G0W0 with spin-orbit coupling predicts that Nb2Ba2O7 (C2/m) has a theoretical bandgap energy of 6.40 eV.

In experiments on V3Si (Pm-3n), the band gap is 0 eV (a metal, no gap). r2SCAN gives A15 V3Si (Pm-3n) a theoretical bandgap energy of 0.00 eV.

HSE06 gives HfIn24As7Se24 (P1) a theoretical bandgap energy of 0.40 eV.

r²SCAN+rVV10 predicts that Bi2CeLi3 (P-3m1) has a theoretical bandgap energy of 0.58 eV.

HSE06 gives Ca2WO5 (P21/c) a theoretical bandgap energy of 4.24 eV.

HSE06 predicts that Cr7ReN16 (P-6m2) has a theoretical bandgap energy of 0.42 eV.

As measured, PdSe (B34, P42/m) has a band gap of 0.2 eV (polycrystal, thermal gap, n-type). G0W0 with spin-orbit coupling gives palladium(II) selenide (PdSe) (P4_2/mbc) a theoretical bandgap energy of 0.67 eV.

HSE06 gives Li3Al2VO6 (C2/m) a theoretical bandgap energy of 3.20 eV.

r2SCAN predicts that InSc2S4 (Fd-3m) has a theoretical bandgap energy of 0.00 eV.

r2SCAN gives PbZr3C (Cmcm) a theoretical bandgap energy of 0.00 eV.

HSE06 gives yttrium metaborate (YB3O6) (C2) a theoretical bandgap energy of 6.75 eV.

r2SCAN gives Ca3Fe2O7 (Cmc21) a theoretical bandgap energy of 0.00 eV.

HSE06 predicts that Ca4As2S (I4/mmm) has a theoretical bandgap energy of 1.33 eV.

HSE06 gives VRu5Ca24O36 (P-3) a theoretical bandgap energy of 1.97 eV.

HSE06 predicts that VSb7As24Te48 (Cm) has a theoretical bandgap energy of 0.51 eV.

HSE06 gives Mg4Bi2O9 (P-3c1) a theoretical bandgap energy of 2.85 eV.